{"formula": "InNO2Zn2", "sg": "Cmc21", "xc": "PBEsol", "volume [Å³ per atom]": 13}
{"formula": "silver chloride AgCl3", "sg": "R-3m", "xc": "vdW-DF-cx", "remark": "doubtful: it relaxed to a cell whose proportions differ from the given one's by over 8%", "volume [Å³ per atom]": 25}
{"formula": "Zr3MoRu2", "sg": "P4/mmm", "xc": "r²SCAN", "volume [Å³ per atom]": 18}
{"formula": "α-NaAlO2", "sg": "R-3m", "xc": "PBEsol+U", "volume [Å³ per atom]": 10}
{"formula": "intermetallic Ta2Nb5", "sg": "I4/mmm", "xc": "r²SCAN", "volume [Å³ per atom]": 18}
{"formula": "indium aluminum tungsten oxide InAlWO6", "sg": "P-31c", "case": "+2% biaxial strain parallel to (0001)", "xc": "r²SCAN", "volume [Å³ per atom]": 11}
{"formula": "ruthenium silicide Ru2Si", "sg": "Fm-3m", "xc": "LDA", "volume [Å³ per atom]": 14}
{"formula": "zirconium titanium boride ZrTi2B2", "sg": "I4/mmm", "xc": "PBEsol", "volume [Å³ per atom]": 13}
{"formula": "intermetallic Ni3InSn2", "sg": "P6/mmm", "case": "+1.5% biaxial strain parallel to (0001)", "xc": "r²SCAN", "volume [Å³ per atom]": 17}
{"formula": "BeSTe4Zn4", "sg": "I-4", "xc": "r²SCAN", "volume [Å³ per atom]": 25}
{"formula": "La2Ta3NbIr4", "sg": "C222", "xc": "MACE-MPA-0 (machine-learned potential)", "volume [Å³ per atom]": 22}
{"formula": "francium zinc antimonide Fr4ZnSb2", "sg": "R-3m", "xc": "r2SCAN+SOC", "volume [Å³ per atom]": 55}
{"formula": "V4AuC2P", "sg": "P-6m2", "xc": "r²SCAN", "volume [Å³ per atom]": 12}
{"formula": "In3NSb2", "sg": "I-4m2", "xc": "PBEsol", "volume [Å³ per atom]": 27}
{"formula": "K3ScBr6", "sg": "C2/m", "xc": "MACE-MPA-0+D3(BJ) (machine-learned potential)", "volume [Å³ per atom]": 35}
{"formula": "stannite-type Cu2Se4SnZn", "case": "uniaxially strained by -2.4% along [110]", "xc": "r²SCAN", "volume [Å³ per atom]": 23, "expt.": "unstrained Cu2Se4SnZn (I-42m): volume 22.93 Å³/atom (diffraction)"}